crystal	symmetry	case	functional	remark	volume [Å³ per atom]	experiment
Cd2Mg2STe3	Cm	under an applied pressure of 1 GPa	GGA-PBEsol	-	30.2	-
AlB4P3As2	R3m	-	PET-OMAD-S (machine-learned potential)	-	13.9	-
Y3InS6	R3	-	GGA-PBEsol	-	24.0	-
Ag6In	C2/m	-	vdW-DF2	-	21.0	-
PbCd3STe3	P3m1	-	HISS+SOC	-	34.6	-
MoHfS2Te2	P-6m2	-	rev-vdW-DF2	-	23.9	-
AlN	Fm-3m	(001) biaxial strain, ε = -1.2%	PET-OMat-S (machine-learned potential)	-	8.3	unstrained AlN (P63mc): volume 10.43 Å³/atom (diffraction)
TiGeO4	Cmmm	-	r²SCAN	-	9.9	-
Pb4SrBaTe6	C2/m	-	PET-OMat-S (machine-learned potential)	-	37.4	-
Pb2HfZrO6	P1	at 6 GPa	rev-vdW-DF2	-	13.6	-
MoRb2I4Br2	I4/mmm	-	r²SCAN	-	38.9	-
BaCaNb2B8	Immm	-	PET-MAD-S 1.6 (machine-learned potential)	-	11.2	-
InAuTi4N2	P-6m2	-	PET-OMat-S (machine-learned potential)	-	14.1	-
TaCuGe	I4/mmm	-	HSE	-	14.7	-
SrCaMgPAs	Cmc21	-	PET-OMat-S (machine-learned potential)	-	26.3	-
ReWS3Se	P3m1	-	vdW-DF3-opt1	-	18.1	-
Cd5S4Te	R3m	-	r²SCAN	-	27.2	-
TeSe2	C2/m	under uniaxial strain of +2% in the [001] direction	r2SCAN+D4	-	28.3	-
Ag2AuY3	P-3m1	-	r²SCAN	-	23.5	-
ZnAgLiSiSe4	I-4	-	r²SCAN	-	23.3	-
NbGaPb2O6	P4/mmm	-	MACE-MPA-0 (machine-learned potential)	-	13.2	-
NaSbSe2	R-3m	(11-20) biaxial strain, ε = -1.5%	MS0	-	25.2	-
ZnHg3STe3	R3m	-	SevenNet-0 (machine-learned potential)	-	32.6	-
TiNbWAl	P4mm	at 7.5 GPa	revTPSS	-	15.6	-
RuTiCN	I-4m2	-	r²SCAN	-	9.8	-
V2Rb2BrCl5	Amm2	-	MACE-MPA-0 (machine-learned potential)	not the ground state	27.7	-
GeSi3	P-4m2	-	OFR2	-	20.5	-
Cr4NbZr	F-43m	-	DFT-LDA	-	13.7	-
Zn3SeTe2	Pmm2	-	GGA-PBEsol	-	26.0	-
Sn3Si7	I-4m2	under uniaxial strain of +3% in the [110] direction	vdW-DF3-opt2	-	24.6	-
Pb3Ge5	Amm2	(010) biaxial strain, ε = +0.75%	r²SCAN	-	29.8	-
Nb2ScB6	P6/mmm	-	DFT-LDA	-	9.0	-